First-principles data

HgO in No. 160 | hybrid DFT (HSE06) | theoretical band-gap energy 0.00 eV [measured: HgO (Pnma): band gap = 2.2 eV (at an unstated temperature)]
AuCs5Cl4 in No. 12 | PET-OMAD-S+D3(BJ) (machine-learned potential) (remark: without LO-TO splitting) | highest optical phonon frequency at Γ 134 1/cm
Ir5CoAl4 in P4/mmm | DFT (LDA) | magnetic moment 0.27 μB/atom
YUO4 in P4/mmm | DFT (PBEsol) | maximum spin magnetic moment on a single atom 1.068 μB
Ga3AlP2As2 in No. 8 | SevenNet-0 (machine-learned potential) | volume per atom 22.1 A^3/atom
TiW3S7Te in No. 156 | SOGGA (remark: doubtful: it includes the strain energy of another functional's geometry) | heat of formation -0.85 eV per atom
Ti3FeAl4 in P4/mmm | MACE-MPA-0 (machine-learned potential) | lowest zone-centre optic mode frequency (negative when imaginary) 111.5 1/cm
PdMnFe2 in No. 225, at a pressure of 15 GPa | DFT (r2SCAN) | D(E) averaged from about 0.2 eV below to about 0.2 eV above EF 0.699 states/eV per atom | average vF 3.342 10⁵ m/s | spin polarization near the Fermi level -68.90 % | maximum spin magnetic moment on a single atom 3.264 μB
PbInAu4Ag2Mg4 in No. 10 | PET-OMat-S (machine-learned potential) | bulk modulus B0 64 GPa
ordered Cd0.6Hg0.4S in No. 44 | hybrid DFT (HSE06) | theoretical band-gap energy 1.29 eV
SnCdCu2Te4 in No. 121 | hybrid DFT (HSE06) | theoretical minimum direct energy gap 0.665 eV
Pb4SrBaO6 in No. 38, constrained to the BaSrSn4O6 lattice | rSCAN | harmonic average of the effective mass of holes over crystal directions 0.638 m₀
Ni8Zr5Ti3 in I4/mmm, +2.25% shear strain between [100] and [001] | EAM (force field) | energy difference ΔE with respect to the unstrained lattice 1.995 meV atom⁻¹ | τ 1.896 GPa
Cu2NiRh3 in No. 99 | DFT (r2SCAN) | heat of formation 0.06 eV per atom
Cd3Be2Se3Te2 in No. 160 | hybrid DFT (HSE06) | theoretical band-gap energy 1.21 eV
Fe2NbCa3S9 in No. 164 | DFT (PBEsol) | D(E) averaged from about 0.4 eV below to about 0.4 eV above EF 0.526 states/eV per atom | spin polarization near the Fermi level -29.94 % | maximum spin magnetic moment on a single atom 2.428 μB